First-principles data

Measurements on RbTiO5As (Pna21) find a volume of 14.90 Å³/atom (295 K, diffraction). B3LYP predicts that KTP-type RbTiO5As has a cell volume per atom of 15 Å³/atom.
In the lab, Pd (Fm-3m) shows a volume of 14.71 Å³/atom (diffraction). PBE0 predicts that Pd [Fm-3m] has a cell volume per atom of 15 Å³/atom.
Experimentally, Mn2ZnO4 (I41/amd) has a volume of 10.80 Å³/atom (diffraction). RPBE predicts that spinel Mn2ZnO4 has a cell volume per atom of 12 Å³/atom.
In the lab, ZrSiS (P4/nmm) shows a volume of 16.95 Å³/atom (diffraction). SCAN gives ZrSiS [P4/nmm, No. 129] a cell volume per atom of 17 Å³/atom.
RPBE gives CuAl2-type FeGe2 a cell volume per atom of 15 Å³/atom.
As measured, AuRbI3 (C2/m) has a volume of 40.85 Å³/atom (295 K, diffraction). AM05 predicts that AuRbI3 [C2/m, No. 12] has a cell volume per atom of 43 Å³/atom.
In the lab, PtSe2 (P-3m1) shows a volume of 20.18 Å³/atom (diffraction). optB88-vdW predicts that PtSe2 [P-3m1, No. 164] has a cell volume per atom of 21 Å³/atom.
As measured, EuSe (Fm-3m) has a volume of 29.66 Å³/atom (diffraction). rVV10 predicts that rock-salt EuSe [Fm-3m] has a cell volume per atom of 29 Å³/atom.
In experiments on Nb2CuTl3Se12 (P21/c), the volume is 26.09 Å³/atom (175 K, diffraction). r2SCAN+D3 predicts that Nb2CuTl3Se12 [P21/c, No. 14] (remark: D3 may have made this false) has a cell volume per atom of 27 Å³/atom.
Experiment gives Ga3SmK3B12S12I (P6322) a volume of 21.05 Å³/atom (293 K, diffraction). revPBE+D3 predicts that Ga3SmK3B12S12I [P6322, No. 182] has a cell volume per atom of 20 Å³/atom.
MS2 gives thenardite-type Cd2SiO4 a cell volume per atom of 12 Å³/atom.
Experimentally, ZrCaO3 (Pnma) has a volume of 12.87 Å³/atom (diffraction). r2SCAN+D4 predicts that lakargiite (ZrCaO3) has a cell volume per atom of 13 Å³/atom.
As measured, VTbO4 (I41/amd) has a volume of 13.58 Å³/atom (diffraction). PBEsol, at 300 K with vibrations, on the crystal relaxed again in that gives VTbO4 [I41/amd, No. 141] a cell volume per atom of 13 Å³/atom.
Experimentally, SnPt (P63/mmc) has a volume of 19.78 Å³/atom (diffraction). DFT-PBE gives NiAs-type SnPt [P63/mmc, No. 194] a cell volume per atom of 21 Å³/atom.
As measured, Cu2PbO2 (C2/c) has a volume of 15.08 Å³/atom (diffraction). rVV10 predicts that Cu2PbO2 [C2/c, No. 15] has a cell volume per atom of 16 Å³/atom.
In experiments on Zn2GeO4 (R-3), the volume is 13.41 Å³/atom (diffraction). vdW-DF-cx gives phenacite-type Zn2GeO4 a cell volume per atom of 13 Å³/atom.